Calculated properties

BiFeO3 (space group P4mm) by MGGAC -> maximum local spin moment 4.036 μ_B [measured: BiFeO3 (R3c): ordered moment = 3.9 μB (for Fe, give or take 0.2, including the spin that spreads onto neighbouring oxygen, at 5 K, by inelastic neutron scattering, on a single crystal)]
HfTa2SnSe8 (space group P2/m) by BEEF-vdW -> mean density of states in a window of roughly ±0.4 eV centred on EF 0.248 states/eV per atom
Pb2Hg2STe3 (space group P3m1) by TPSSh -> cell volume per atom 38.1 Å^3/atom
Ba2GaNbO6 (space group P4/mmm), [100] axis strained uniaxially by -1.6% by HSE (remark: without LO-TO splitting) -> maximum zone-center phonon frequency (no LO-TO splitting) 698 1/cm